At the LDA level, Pd2ScHg (Fm-3m) shows a density of 11.50 g cm⁻³, an average distance from each atom to its closest neighbor of 2.780 angstrom, a lattice parameter a of 6.421 angstrom and a ⟨dNN⟩ (Sc site, 8-fold coordination) of 2.780 angstrom.

According to r2SCAN+D3(BJ), Cu3PAs (Pmm2) has a density of states N(E) averaged over approximately EF ± 0.2 eV of 0.478 states/eV per atom.

At the LDA level, Sn5C4Ge (No. 160) shows a volume of 17 A^3/atom.

In the lab, SnS2 (P-3m1) shows a formation enthalpy of -36.7 kcal/mol (298 K). At the PBE+D3(BJ) level, tin disulfide (No. 122) shows a ΔEf of -0.4 eV/atom.

According to GGA-PBE, Mg2TlInI8 (No. 65) (remark: doubtful: it includes the strain energy of another functional's geometry) has a ΔEf of -0.8 eV/atom.

At the GGA-PBE level, Li4AgInSn2 (R-3m) (-1.5% uniaxial strain along [11-20]) shows a volume of 19 A^3/atom.

According to PBE+D3(BJ), TaNb2Se6 (No. 12) (-1.5% (001) biaxial strain) has a density of states N(E) averaged over approximately EF ± 0.2 eV of 0.418 states/eV per atom, an E_strain of 5.234 meV per atom and a direction-averaged in-plane stress σip (positive for tension) of -2.619 GPa.

At the PET-OMat-S (machine-learned potential) level, TiMo2Ni9 (No. 160) (uniaxial strain ε = +1% along [0001]) shows an E_strain of 0.935 meV per atom and a uniaxial stress (+ tensile, − compressive) of 2.560 GPa.

At the GGA-PBEsol level, HgHfNSb (No. 156) shows a mean magnitude of the group velocity on the Fermi surface of 2.330 10⁵ m/s.

At the MACE-MPA-0 (machine-learned potential) level, HfTiN (No. 31) (uniaxial strain ε = +3.6% along [010]) shows a volume of 14 A^3/atom.

At the GGA-PBEsol level, Ta2W3CN4 (No. 8) shows a ⟨dNN⟩ (W site, 6-fold coordination) of 2.192 angstrom.

At the vdW-DF-cx level, Zn4SSe2Te (Pmm2) (+2% uniaxial strain along [100], other dimensions held) shows an E_strain of 2.931 meV per atom and a uniaxial stress (+ tensile, − compressive) of 2.025 GPa.

At the GFN1-xTB (tight binding) level, InAlPAs (No. 160) (using the InGaPAs cell parameters) shows a min. optical phonon freq. at Γ (imag. as negative) of 29.15 1/cm.

According to PBE+D3(BJ), MgBrI (P3m1) (+0.8% uniaxial strain along [11-20]) (remark: without LO-TO splitting) has a highest-frequency Γ mode without LO–TO splitting of 277 1/cm.

According to GGA-PBE, ScInN2 (No. 123) (remark: doubtful: it includes the strain energy of another functional's geometry) has a ΔEf of -0.7 eV/atom.

According to GGA-PBE, MgHg2Zn2O5 (No. 12) has a lattice parameter a of 10.30 angstrom, a lattice constant b of 4.546 angstrom, a unit cell dimension c of 7.126 angstrom, a density of 8.666 g cm⁻³, an average distance from each atom to its closest neighbor of 2.158 angstrom and a lattice angle β of the conventional cell of 133.1 degrees.

At the r²SCAN level, NaMgP (P4/nmm) shows a density of 2.037 g cm⁻³, an average distance from each atom to its closest neighbor of 2.693 angstrom, a lattice parameter a of 4.302 angstrom, a unit cell dimension c of 6.897 angstrom and a ⟨dNN⟩ (P site, 9-fold coordination) of 2.913 angstrom.

According to r²SCAN, TiTaRu2 (No. 225) (under an applied pressure of 6 GPa) (remark: doubtful) has a density of states N(E) averaged over approximately EF ± 0.2 eV of 0.728 states/eV per atom.

At the PBE+D3(BJ) level, MgSO4 (Cmcm) (+3.6% shear strain between [010] and [100]) shows a me* of 0.49 mₑ.

At the PBE+D3 level, In2GaAl3N6 (Cm) (remark: doubtful) shows a hole effective mass mh* harmonically averaged over directions of 0.588 mₑ.

At the PBE+D3(BJ) level, Sn2S3Se (No. 156) (+1% (0001) biaxial strain) shows a volume of 24 A^3/atom.

According to GGA-PBEsol, NaAsSe2 (No. 166) has a Hill-averaged shear modulus GH of 27.64 GPa, a Hill Young's modulus EH of 68.91 GPa, an elastic stiffness constant C11 of 96.70 GPa, an elastic stiffness constant C12 of 23.94 GPa and an elastic stiffness constant C13 of 26.37 GPa.

At the GGA-PBE level, Hf4SnGeSi2O16 (No. 115) (-0.75% (001) biaxial strain) (remark: doubtful) shows a hole effective mass mh* harmonically averaged over directions of 2.801 mₑ.

Experimentally, LiInSn (F-43m) has a volume of 24.80 Å³/atom (diffraction). According to PET-OMAD-S (machine-learned potential), half-Heusler LiInSn (F-43m) has a volume of 25 A^3/atom.